Calculated properties

## barium indate (Ba2In2O5) (C2/m), K_Ba, dopant: K, 25%
DFT (r2SCAN) results
computed width of the largest electronic gap close to EF: 1.139 eV
computed energy gap between occupied and unoccupied states: 1.139 eV
expt.: Ba2In2O5 (Ima2): optical gap = 2.94 eV (at an unstated temperature, by diffuse reflectance spectroscopy, on a polycrystal)

## Cu5Sc6Mg (Cmmm)
DFT-PBEsol results
DOS near EF (about ±0.4 eV): 0.898 states/eV per atom

## kyanite (Al2SiO5)
hybrid DFT (HSE06) results
lattice parameter a: 5.572 Å
unit-cell parameter b: 7.126 Å
lattice constant c: 7.851 Å
expt.: a = 7.126, b = 7.852, c = 5.572 Å (single crystal, single-crystal X-ray diffraction, on the paper's own axes)

## InAgCd2S4 (Cm)
PBEsol+D3(BJ) results
remark: doubtful: the gap is so narrow that the bands may be crossed or inverted
computed band gap: 0.06 eV

## CoIr2Sc3 (P-3m1), Zr_Sc (next to 1 Co and 7 Ir), dopant: Zr, 16.7%
DFT (r2SCAN) results
remark: doubtful: the average over energy may be far from the value at the Fermi level itself, and can even change the other way
spin polarisation in the vicinity of the Fermi level: 41.36 %

## BiSnCuCo (P3m1)
BEEF-vdW results
computed band gap: 0.00 eV

## In2AlN2P (Imm2), (010) surface, 10.0 Å film
DFT (LDA) results
DOS near EF (about ±0.2 eV): 0.112 states/eV per atom

## scheelite-type barium tungstate, V_W (q = 0), supercell size: 24 atoms
DFT (r2SCAN) results
mean outward NN displacement Δr around the defect: -0.485 Å
max. displacement of host atoms: 0.513 Å

## Al2Ge2O7 (001) (C2/c), 13.7 Å slab
DFT (r2SCAN) results
ionization potential (IP): 8.21 eV

## AuAg5Pt9 (Cm)
DFT (r2SCAN) results
DOS near EF (about ±0.4 eV): 0.776 states/eV per atom

## Cr3V3Ge2 (10-10) (R32), 9.4 Å slab
HSEsol results
DOS near EF (about ±0.2 eV): 0.473 states/eV per atom

## Mn2YSi2 (100) (I4/mmm), 3.8 Å slab
HSE12 results
remark: doubtful
spin polarisation in the vicinity of the Fermi level: -42.45 %